Simulation summary

Al3NP2 (P3m1) (on the lattice of Ga3NP2) was studied in r²SCAN (remark: without LO-TO splitting), where its top zone-centre optical mode equals 685 cm⁻¹.

Within GGA-PBEsol, ordered Ga0.5Al0.5N (R3m) (uniaxially strained by -1.5% along [11-20]) (remark: without LO-TO splitting) is found to have a top zone-centre optical mode of 711 cm⁻¹.

ordered AlTa0.5Nb0.5O4 (C2/m) was studied in MACE-MPA-0 (machine-learned potential) (remark: without LO-TO splitting), where its top zone-centre optical mode equals 791 cm⁻¹.

AlPO4 (I-4) (uniaxially strained by +2.4% along [110]) was studied in AM05 (remark: without LO-TO splitting), where its top zone-centre optical mode equals 1060 cm⁻¹.

Within vdW-DF-cx, C (Fd-3m) (+3.6% biaxial strain in the (001) plane, other dimensions held) (remark: without LO-TO splitting) is found to have a top zone-centre optical mode of 1226 cm⁻¹. Experiment gives unstrained C (diamond, Fd-3m) a highest zone-centre phonon of 1332 cm⁻¹ (single crystal, Raman).

K2Hg2PSb (P-6m2) was studied in MACE-MPA-0+D3(BJ) (machine-learned potential) (remark: without LO-TO splitting), where its top zone-centre optical mode equals 179 cm⁻¹.

A 2D slab of MoWTaS6 (-1.2% in-plane biaxial strain) was studied in PET-OMAD-S (machine-learned potential) (remark: without LO-TO splitting), where its top zone-centre optical mode equals 440 cm⁻¹.

hexagonal La2O3 (P-3m1) (under biaxial strain of +3% in the (0001) plane, other dimensions fixed) was studied in r²SCAN (remark: without LO-TO splitting), where its top zone-centre optical mode equals 424 cm⁻¹. When unstrained La2O3 (P-3m1) is measured, the highest zone-centre phonon is 408 cm⁻¹ (single crystal, Raman spectroscopy).